Computed values

| formula | symmetry | case | theory | average volume per atom [A^3/atom] | measured |
|---|---|---|---|---|---|
| V2W4CN5 | P3m1 | - | PET-OMAD-S (machine-learned potential) | 9.5 | - |
| Cd2MgS2Te | P3m1 | at a pressure of 6 GPa | HISS | 24.9 | - |
| KClF6 | R-3 | - | r2SCAN+D4 | 13.8 | - |
| MoW2TiS2Se6 | Pmm2 | - | rVV10 | 20.9 | - |
| MgGa2SnN4 | I-42m | - | r²SCAN | 12.6 | - |
| ordered Zr0.5Ti0.5F2 | Pm | - | r2SCAN+D3(BJ) | 12.6 | - |
| Sc3Te | Cmcm | - | r²SCAN | 23.8 | - |
| BaZnSi | P63/mmc | - | PET-OMat-S (machine-learned potential) | 27.4 | volume 26.90 Å³/atom (diffraction) |
| delta-GaSe | P63mc | -2% uniaxial strain along [11-20] | CHGNet 0.3.0+D3(BJ) (machine-learned potential) | 23.7 | unstrained GaSe (P63mc): volume 24.41 Å³/atom (diffraction) |
| NiAs-type SnPt | - | -1.5% (0001) biaxial strain | GGA-PBEsol | 19.6 | unstrained SnPt (P63/mmc): volume 19.91 Å³/atom (diffraction) |
| Zr2HfN | Immm | - | GGA-PBEsol | 17.6 | - |
| NbTa2CN2 | Pm | - | HSE03+SOC | 11.5 | - |
| In2SiGeS6 | Cm | - | rVV10 | 23.1 | - |
| PdHfGeSi | Pmn2_1 | - | r²SCAN | 17.3 | - |
| MgZr3Zn2NiAl2 | Amm2 | - | r2SCAN+SOC | 17.3 | - |
| In2Ba3As4 | C2/c | - | r2SCAN+D4 | 32.3 | - |
| YAg3P | P4mm | - | mBEEF | 19.7 | - |
| Au6PdHg | I4/mmm | - | MS0 | 16.9 | - |
| monoclinic ZrO2 | P21/c | at 5 GPa | GGA-PBEsol | 11.3 | ZrO2 (P21/c) at ambient pressure: volume 11.88 Å³/atom (diffraction) |
| Cd2Hg3S3Se2 | Imm2 | -2.4% biaxial strain in the (001) plane | GGA-PBEsol | 26.1 | - |
| SnRh2Ba | R-3m | +1.5% strain applied along the [0001] axis | HSE06 | 25.0 | - |
| Ga2ZnMgSr | I-4m2 | at a pressure of 1 GPa | HSE06 | 22.0 | - |
| La2TeH4 | R-3m | - | r²SCAN | 16.8 | - |
| Cu3Pd | P6_3/mmc | - | LDA | 11.8 | Cu3Pd (P4/mmm): volume 12.50 Å³/atom (diffraction) |
| ZnCuAuPd | Pmmm | - | SevenNet-l3i5 (machine-learned potential) | 14.8 | - |
| CuZrP2 | P4/nmm | - | vdW-DF-cx | 14.8 | - |
| Zn6Pd3Ti2Zr | Imm2 | - | r2SCAN+D3(BJ) | 14.7 | - |
| B3PAsSb | Cm | -1.6% uniaxial strain along [100] | GGA-PBEsol | 14.0 | - |
| CuScMg2 | F-43m | - | vdW-DF3-opt1 | 18.0 | - |
| Sn5C | P-6m2 | - | GGA-PBEsol | 28.0 | - |
| Cu2GeSTe2 | Cm | - | r²SCAN | 23.8 | - |
| Ta4W | R-3m | - | MACE-MPA-0 (machine-learned potential) | 17.7 | - |